cubic boron nitride, [110] axis strained uniaxially by -1.5%
functional: HSE06@PBE
calculated band gap: 5.73 eV
expt.: unstrained BN (zinc blende, F-43m): band gap = 6.1 eV (indirect)

fluorite-type niobium dihydride in No. 225
functional: LDA
calculated band gap: 0.00 eV

WC-type niobium nitride, under 4.5 GPa pressure
functional: r2SCAN
calculated band gap: 0.00 eV
expt.: NbN (phase not stated) at ambient pressure: band gap = 0 eV (a metal, no gap)

gallium nitride (GaN), -2% equibiaxial strain in (0001)
functional: SCAN
calculated band gap: 2.28 eV
expt.: unstrained GaN (2H, P63mc): band gap = 3.44 eV (direct)

beta-zirconium nitride chloride, under 6 GPa pressure
functional: optB88-vdW
calculated band gap: 1.67 eV
expt.: ZrNCl (R-3m) at ambient pressure: band gap = 3.0 eV

rutile SnO2 in P42/mnm, started as Pnnm
functional: HSE06
calculated band gap: 2.73 eV
expt.: band gap = 3.7 eV (n-type)

zinc-blende GaAs in F-43m, at 1 GPa
functional: PBE0
calculated band gap: 2.05 eV
expt.: GaAs (zincblende, F-43m) at ambient pressure: band gap = 1.43 eV

Cd3HgS4 in P-43m
functional: PBE
calculated band gap: 0.56 eV

ordered In0.5Al0.5P in No. 156
functional: PBE0@PBE
calculated band gap: 2.81 eV
expt.: In0.5Al0.5P (alloy, F-43m): smallest direct gap = 2.61 eV (film, 6e+17 carriers per cm³, p-type cladding layer in laser structure, photoreflectance)

indium(I) iodide (InI) in No. 63
functional: GW (G0W0 from PBEsol)
calculated band gap: 1.48 eV

calcium fluoride (CaF2) in No. 225
functional: PBE+D3(BJ)
calculated band gap: 7.27 eV
expt.: band gap = 12.1 eV (bulk)

barium-I, [111] axis strained uniaxially by +1.2%
functional: LDA
calculated band gap: 0.00 eV
expt.: unstrained Ba (bcc, Im-3m): band gap = 0 eV (a metal, no gap)

AlBP2 in P3m1, -1% biaxial strain in the (11-20) plane
functional: r2SCAN
calculated band gap: 0.49 eV

copper tantalum sulfide (Cu3TaS4) in No. 121
functional: optB88-vdW
calculated band gap: 0.62 eV
expt.: Cu3TaS4 (P-43m): band gap = 2.75 eV (powder, optical measurement)

SrAlSiH in P3m1
functional: PBE0@PBE
calculated band gap: 1.61 eV
expt.: optical gap = 0.63 eV (at an unstated temperature, by optical absorption)

B1 sodium hydride, under 6 GPa pressure
functional: PBEsol
calculated band gap: 3.89 eV